First-principles data

rhombohedral tetraaluminium tricarbide, -0.5% biaxial strain in the (0001) plane | PBEsol | stiffness matrix element C33 373.8 GPa | stiffness matrix element C44 105.1 GPa | strain energy 0.861 meV per atom | mean in-plane normal stress in the tension-positive convention -2.221 GPa | Voigt-Reuss-Hill Poisson ratio ν_VRH 0.224 | aggregate compressional wave velocity VP 10.41 km/s
hexagonal lanthanum sesquioxide, at 2.5 GPa | PBEsol+D3(BJ) | cell volume per atom 15.3 A^3/atom [experimental value: La2O3 (Ia-3) at ambient pressure: volume 18.62 Å³/atom (diffraction)]
rock-salt HfC (space group Fm-3m), -1% biaxial strain in the (001) plane | PBEsol | basal-plane resistivity due to electron-phonon scattering at 300 K 12.59 micro-ohm cm | phonon-induced electrical resistivity in the c direction at 300 K 13.34 micro-ohm cm | electron-phonon coupling constant λ 0.172 | average distance an electron travels between collisions at 300 K 25.21 nm [experimental value: unstrained HfC (rock salt, Fm-3m): resistivity 45 μΩ cm]
Re1 S1 Te1 (space group F-43m) | PET-OMAD-S (machine-learned potential) | aggregate compressional wave velocity VP 3.909 km/s | speed of sound (shear waves, polycrystal) 2.077 km/s | elastic Debye temperature θD 250.1 K
CrB-type niobium monoboride (space group Cmcm), +1.12% shear strain between [010] and [001] | PBEsol | avg. NN distance rNN 2.129 Å | smallest first-neighbour distance of boron 1.866 Å | largest B–ligand distance in the first coordination shell 1.888 Å
CaCN2 (space group R-3m), at 20 GPa | PBEsol | lowest zone-centre optic mode frequency (negative when imaginary) 313.5 cm⁻¹
MgZnO2 (space group P-4m2) | PBEsol on HSE06 bands with spin–orbit coupling | directionally averaged electron mobility at 300 K 191.3 cm2/V·s | electron mobility in the ab plane at 300 K 191.3 cm2/V·s | electron mobility μe in the c direction at 300 K 191.2 cm2/V·s | electron mobility (strain-plane average, 300 K) 191.2 cm2/V·s | out-of-plane electron mobility at 300 K under in-plane strain 191.3 cm2/V·s
SrAl2Si2 (space group P-3m1) | PBEsol | compression modulus 62 GPa [experimental value: bulk modulus 64 GPa (alpha, trigonal CaAl2Si2-type, powder, 300 K, high-pressure synchrotron XRPD)]
Be1 S2 Se1 Zn2 (space group P3m1), +3% biaxial strain in the (0001) plane | PBEsol+U | theoretical Eg^dir 1.994 eV
cadmium(II) selenide (CdSe) (space group Fm-3m) | PBE+D3 | average band velocity magnitude at EF 4.080 10⁵ m/s
Li2ZnCdAs2 (space group P-4m2) | PBEsol | compression modulus 56 GPa
Ca2 I1 P1 (space group R-3m), -2.4% biaxial strain in the (11-20) plane | PET-OMat-S+D3(BJ) (machine-learned potential) | strain energy 8.396 meV per atom | mean in-plane normal stress in the tension-positive convention -2.062 GPa